DFT results

Sb2GeO5 (Cmc21), +2.25% shear, axes [100] and [001] by DFT (PBEsol) → calculated bandgap 2.2 eV
ordered PbS0.5Se0.5 (R-3m) by DFT (r2SCAN) → enthalpy of formation -0.7 eV/atom
wurtzite aluminum phosphide (P63mc) by GFN1-xTB (tight binding) → bulk modulus K 68 GPa [measured: AlP (F-43m): bulk modulus 95 GPa]
Cs3AgO (P63/mmc), -1% biaxial strain in the (10-10) plane by DFT-LDA (remark: doubtful) → electron effective mass 0.54 mₑ
Li6CuGa (P-6m2) by DFT (r2SCAN) → enthalpy of formation -0.1 eV/atom
MnNi2Ge2 (Cmcm) by DFT-LDA (remark: doubtful) → lattice constant a 3.960 Å, lattice parameter b 6.671 Å, c-axis lattice parameter 9.616 Å, D_calc 8.304 g/cm^3, mean nearest-neighbour distance 2.309 Å, shortest center-to-vertex distance in the Mn coordination polyhedron 2.545 Å
NbSn3Se8 (P-6m2) by PBE+D3(BJ) → mean density of states in a window of roughly ±0.4 eV centred on EF 0.502 states/eV per atom
Hf3NbO8 (Amm2) by PET-OMat-S (machine-learned potential) → cell volume per atom 11 Å³/atom
ordered EuCd0.5Zn0.5 (P4/mmm), at a pressure of 3 GPa by DFT (PBEsol) → lattice constant a 3.627 Å, c-axis lattice parameter 7.415 Å, D_calc 8.200 g/cm^3, mean nearest-neighbour distance 3.131 Å, shortest center-to-vertex distance in the Cd coordination polyhedron 3.235 Å, distance from cadmium to the furthest atom in its first coordination sphere 3.708 Å
Cs4H4Se3SO16 (P1) by HSE06@PBE → calculated bandgap 5.8 eV
CrGe9O20 (C2/m) by PBE+U → maximum spin magnetic moment on a single atom 2.170 μB
orthorhombic nickel germanide (Pnma), +3% biaxial strain parallel to (001) by DFT (PBEsol) → mean density of states in a window of roughly ±0.2 eV centred on EF 0.281 states/eV per atom, strain energy per atom 15.64 meV atom⁻¹, mean in-plane stress σ∥ (positive = tensile) 6.031 GPa
MnNBr (P-6m2) by LDA+U (remark: not the ground state) → maximum spin magnetic moment on a single atom 4.116 μB
TaNbCN (P4/mmm) by DFT (PBE) → mean density of states in a window of roughly ±0.2 eV centred on EF 0.406 states/eV per atom, Fermi-surface average of vF 8.540 10⁵ m/s
PdFe (R-3m), fixed NiFe cell by WC → net magnetization 1.4 Bohr magnetons per atom [measured: unstrained Fe0.5Pd0.5 (alloy, Fm-3m): saturation moment per atom 1.586 μB]
CdCuW2O8 (P2) by SevenNet-0 (machine-learned potential) (remark: without LO-TO splitting) → top zone-centre optical mode 850 cm⁻¹
EuGe2-type calcium disilicide, -1.5% biaxial strain parallel to (11-20) by WC → mean density of states in a window of roughly ±0.2 eV centred on EF 0.207 states/eV per atom, Fermi-surface average of vF 6.446 10⁵ m/s
Pt3Ni3P2 (P-4m2) by RPBE → mean density of states in a window of roughly ±0.2 eV centred on EF 0.959 states/eV per atom
L10 iron platinum (P4/mmm) by SevenNet-0 (machine-learned potential) → bulk modulus K 182 GPa [measured: FePt (L1_0 tetragonal, P4/mmm): bulk modulus 231 GPa (300 K, high-pressure synchrotron powder XRD)]
AlGaZnO4 (R3m), [11-20] axis strained uniaxially by +1.5% by DFT (PBE) → strain energy per atom 0.878 meV atom⁻¹, tension-positive uniaxial stress 1.859 GPa
Sr2HfSnO6 (C2/m), +2% biaxial strain parallel to (001) by DFT (PBE) → strain energy per atom 9.071 meV atom⁻¹, mean in-plane stress σ∥ (positive = tensile) 5.184 GPa
ordered PtGe0.5Si0.5 (Pmc21), [100] axis strained uniaxially by +1.6% by DFT (PBEsol) → lattice constant a 3.711 Å, lattice parameter b 5.990 Å, c-axis lattice parameter 5.631 Å, D_calc 13.02 g/cm^3, mean nearest-neighbour distance 2.440 Å, shortest center-to-vertex distance in the Pt coordination polyhedron 2.400 Å
MnFe2CoNi8 (P4/mmm) by DFT (PBE) → net magnetization 1.3 Bohr magnetons per atom
RuCoPtNi (Pmmm) by DFT (PBEsol) → mean density of states in a window of roughly ±0.2 eV centred on EF 1.558 states/eV per atom, Fermi-surface average of vF 2.745 10⁵ m/s, spin polarisation in the vicinity of the Fermi level -6.89 %, maximum spin magnetic moment on a single atom 1.536 μB